Simulation summary

Within DFT (r2SCAN), Sn3Si3Bi (P3) is found to have a volume of 29.5 Å³/atom.
Within DFT (r2SCAN), Ti4Ni3Sn4 (P-43m, No. 215) is found to have a volume of 18.2 Å³/atom.
Within DFT (r2SCAN), Ti8Si (P-3m1) is found to have a volume of 16.4 Å³/atom.
MgTi2O5 (C2/m) was studied in DFT (r2SCAN), where its volume equals 10.8 Å³/atom. Experimentally, MgTi2O5 (Cmcm) has a volume of 11.37 Å³/atom (diffraction).
Ni2Pd3Au (Amm2) was studied in DFT (r2SCAN), where its volume equals 14.0 Å³/atom.
SrCoMoN3 (P21/c, No. 14) was studied in DFT (r2SCAN), where its volume equals 14.6 Å³/atom.
NiAl3O4(OH)4 (Pmn21, No. 31) was studied in r2SCAN+U, where its volume equals 7.4 Å³/atom.
CuHgPCl (C2/m) was studied in r2SCAN+rVV10, where its volume equals 22.7 Å³/atom.
Within DFT (r2SCAN), Mn2Pt2AlSi (P21/m) is found to have a volume of 14.8 Å³/atom.
Within r2SCAN+rVV10, MnRh3Sb4 (P21) is found to have a volume of 19.3 Å³/atom.
Within DFT (r2SCAN), Ba2TiVO6 (I41/amd, No. 141) is found to have a volume of 12.6 Å³/atom.
NaCrN2 (I-42d) (no spin) was studied in DFT (r2SCAN), where its volume equals 13.1 Å³/atom.